Computed values

Q: What does r²SCAN give for TiNbRu2 in P4/mmm?
A: The electronic density of states near the Fermi level (within about 0.2 eV) is 0.681 states/eV per atom, the Fermi velocity averaged over the Fermi surface is 3.729 10⁵ m/s, the isotropically averaged Drude plasma energy is 4.838 eV, the ω_p (basal plane) is 5.213 eV, the ω_p ∥ c is 3.984 eV and the direction-averaged ρλ is 10.42 10⁻¹⁶ Ω m².

Q: What does LDA give for LuZnSn in F-43m?
A: The electronic density of states near the Fermi level (within about 0.2 eV) is 0.478 states/eV per atom, the Fermi velocity averaged over the Fermi surface is 6.631 10⁵ m/s, the Hill-averaged shear modulus G_H is 32.12 GPa, the Young's modulus E in the Hill approximation is 84.62 GPa, the C11 is 134.3 GPa and the C12 is 48.59 GPa.

Q: What does LDA give for NaCl-type LaP (8 GPa) (remark: doubtful)?
A: The electronic density of states near the Fermi level (within about 0.2 eV) is 0.142 states/eV per atom.

Task: estimate the GGA-PBE result for B32 LiAl ((001) plane strained biaxially by +2%).
Answer: electronic density of states near the Fermi level (within about 0.2 eV) 0.170 states/eV per atom, Fermi velocity averaged over the Fermi surface 6.059 10⁵ m/s, isotropically averaged Drude plasma energy 3.160 eV, ω_p (basal plane) 3.412 eV, ω_p ∥ c 2.583 eV and direction-averaged ρλ 35.32 10⁻¹⁶ Ω m²

Q: What does GGA-PBE give for TiN?
A: The electronic density of states near the Fermi level (within about 0.2 eV) is 0.431 states/eV per atom, the Fermi velocity averaged over the Fermi surface is 6.907 10⁵ m/s, the isotropically averaged Drude plasma energy is 7.624 eV and the direction-averaged ρλ is 6.061 10⁻¹⁶ Ω m².
Experimentally, it has a plasma energy of 7 eV.

Q: What does r²SCAN give for YGa2 in P6/mmm (at 2 GPa)?
A: The electronic density of states near the Fermi level (within about 0.2 eV) is 0.352 states/eV per atom, the Fermi velocity averaged over the Fermi surface is 6.904 10⁵ m/s, the isotropically averaged Drude plasma energy is 4.855 eV, the ω_p (basal plane) is 5.116 eV, the ω_p ∥ c is 4.287 eV and the direction-averaged ρλ is 15.26 10⁻¹⁶ Ω m².

Q: What does GGA-PBEsol give for Ir ((001) plane strained biaxially by +3%)?
A: The electronic density of states near the Fermi level (within about 0.2 eV) is 0.967 states/eV per atom, the Fermi velocity averaged over the Fermi surface is 7.536 10⁵ m/s, the isotropically averaged Drude plasma energy is 10.35 eV, the ω_p (basal plane) is 10.47 eV, the ω_p ∥ c is 10.10 eV and the direction-averaged ρλ is 3.752 10⁻¹⁶ Ω m².
Measurements on Ir (Fm-3m) find a product of resistivity and mean free path of 3.8 10⁻¹⁶ Ω m² (film, 295 K, by Fuchs' model, Fuchs-Sondheimer fit of resistivity against thickness).

Q: What does r²SCAN give for NaCl-type LaS?
A: The electronic density of states near the Fermi level (within about 0.2 eV) is 0.560 states/eV per atom, the Fermi velocity averaged over the Fermi surface is 7.147 10⁵ m/s, the isotropically averaged Drude plasma energy is 5.830 eV and the direction-averaged ρλ is 11.25 10⁻¹⁶ Ω m².